CdO [P3m1] was studied in M08-HX, where its calculated band gap equals 3.82 eV. Experimentally, CdO (Fm-3m) has an optical gap of 2.29 eV (polycrystal, direct, Burstein-shifted, electron concentration 0.9 to 1.6e20 cm-3, photocurrent quantum yield spectra).
Ni2PtMn [I-4m2, no. 119] was studied in HSE06, where its calculated band gap equals 0.00 eV.
AsSeCl [P3m1] was studied in HSE06+D3, where its calculated band gap equals 1.76 eV.
K3SbTe3 [R3m, no. 160] was studied in GW (G0W0 from r2SCAN), where its calculated band gap equals 1.97 eV.
FeCaOS [P2_1, no. 4] (-2.4% biaxial strain in the (100) plane) was studied in PBEsol (remark: doubtful: the gap is so narrow that the bands may be crossed or inverted), where its calculated band gap equals 0.12 eV. When unstrained FeCaOS (polar hexagonal layered, CaZnOS type, P63mc) is measured, the band gap is 1.43 eV (powder, diffuse reflectance UV-visible spectroscopy).
ilmenite-type ZnGeO3 [R-3] (+2.4% biaxial strain in the (0001) plane, other dimensions held) was studied in HSE06, where its calculated band gap equals 3.88 eV.
Ga3NAs2 [I-4m2, no. 119] (+1.5% biaxial strain in the (001) plane) was studied in r2SCAN0, where its calculated band gap equals 1.19 eV.
Within HSE06, SnCuLa [F-43m, no. 216] is found to have a calculated band gap of 0.00 eV.
SnGe3S4 [Pm] (on the lattice of SnGe3Se4) was studied in rVV10, where its calculated band gap equals 1.32 eV. As measured, Ge0.75Sn0.25S (Pnma) has a band gap of 1.4 eV (nanostructure, diffuse reflectance).
Within rSCAN, Pb4Se5S3 [Cm, no. 8] is found to have a calculated band gap of 0.00 eV.
Within DSH, Al2BP2As [I-4m2, no. 119] (-2.4% biaxial strain in the (001) plane) is found to have a calculated band gap of 1.52 eV.
Within HISS, AlB4P4Sb [I-4, no. 82] is found to have a calculated band gap of 2.07 eV.
Within HISS+SOC, Ag4NaCl5 [I4/mmm, no. 139] (-0.75% uniaxial strain along [001]) is found to have a calculated band gap of 3.40 eV.
Within HISS, RaCaSe2 [R-3m] is found to have a calculated band gap of 3.12 eV.
Li2ScTlS2Se2 [P1] (-0.75% uniaxial strain along [010]) was studied in DD-r2SCANH, where its calculated band gap equals 2.99 eV.
AlCr2B [P6_3/mmc, no. 194] (+1.6% uniaxial strain along [11-20]) was studied in optB86b-vdW, where its calculated band gap equals 0.00 eV.
Within Hartree-Fock, HgSrF4 [P4/nmm, no. 129] (2 + 2 superlattice) is found to have a calculated band gap of 13.47 eV.
Within PBEsol, Cs4H4TeS3 [Cm, no. 8] (on the lattice of Rb4H4TeS3) is found to have a calculated band gap of 1.40 eV.
TlKRb2I4 [P2/m, no. 10] (-2.4% uniaxial strain along [100]) was studied in DD-r2SCANH, where its calculated band gap equals 5.55 eV.
Within N12-SX, Ir2HfSc2 [P-3m1, no. 164] is found to have a calculated band gap of 0.00 eV.
Within HSE06+D3, Mg2H2O3 [P-3m1] (-2% uniaxial strain along [11-20]) is found to have a calculated band gap of 5.85 eV.
Zn4Ca4SiGe3 [Imm2, no. 44] was studied in PBEsol, where its calculated band gap equals 0.00 eV.
Pd2VAl [P4/mmm, no. 123] was studied in optB86b-vdW, where its calculated band gap equals 0.00 eV.
Within HSE06, HgMgO2 [Pmmn, no. 59] is found to have a calculated band gap of 0.66 eV.
Within HSE06, Zn5HgS4Te2 [R3, no. 146] (+1.5% shear strain between [11-20] and [0001]) is found to have a calculated band gap of 1.53 eV.
Au2Cs4SbAs [Amm2, no. 38] was studied in HSE06, where its calculated band gap equals 1.59 eV.
Within LDA, MoP2 [Cmc2_1, no. 36] (+1% biaxial strain in the (100) plane) is found to have a calculated band gap of 0.00 eV. As measured, unstrained MoP2 (orthorhombic Cmc21) has a band gap of 0 eV (metallic, no gap).
Within HSE06, In5N2As3 [Imm2, no. 44] is found to have a calculated band gap of 0.00 eV.
Within HSE06, Al3InN4 [P3m1, no. 156] (on the lattice of GaAl3N4) is found to have a calculated band gap of 2.97 eV.
Within HSE06, Ta4TiZr3Si4 [I4mm, no. 107] is found to have a calculated band gap of 0.00 eV.
Within HISS, V2PtSi2 [Immm] is found to have a calculated band gap of 0.00 eV.
InGaV2O8 [C2/m] was studied in PBEsol0, where its calculated band gap equals 5.41 eV.